Calculated properties

When BiAs [R3m] is calculated with GGA-PBE (remark: without LO-TO splitting), the highest-frequency Γ mode without LO–TO splitting is 152 cm^-1.
We ran PBE+D3(BJ) on V2SSe3 [P3m1] (+2% biaxial strain in the (0001) plane) and found that its length of lattice vector a is 3.320 Å, its c is 11.99 Å, its crystallographic density D_x is 5.379 g cm⁻³, its average distance from each atom to its closest neighbor is 2.452 Å, its minimum first-shell distance around V is 2.366 Å and its longest V bond length in the first coordination shell is 2.514 Å.
We ran MACE-MPA-0 (machine-learned potential) on a two-dimensional structure of V2Se3Te (-1.2% in-plane biaxial strain) and found that its energy relative to the unstrained structure is 2.565 meV/atom and its mean in-plane stress (σ_xx + σ_yy)/2 (negative in compression) is -1.056 N/m.
We ran EAM (force field) on TaPt3 [Pmmn] and found that its atomic volume is 16 Å3/atom. Experiment gives it a volume of 15.39 Å³/atom (diffraction).